Computed values

1. SnCaN₂ (space group I4̄2d, No. 122): HSE06 computed smallest direct gap 2.336 eV; vs measured: SnCaN2 (R-3m): band gap = 2.3 eV (UV-vis diffuse reflectance)
2. InB₃As₄ (space group R3m, No. 160), under an applied pressure of 10 GPa: PBEsol+SOC density of states within about 0.2 eV of the Fermi level 0.202 states/eV per atom
3. CdBe₄Te₅ (space group I4̄m2, No. 119): r²SCAN bulk modulus 55 GPa
4. CaMnS2O8 (space group C2/m): AM05+U+SOC net magnetic moment 0.4 μB/atom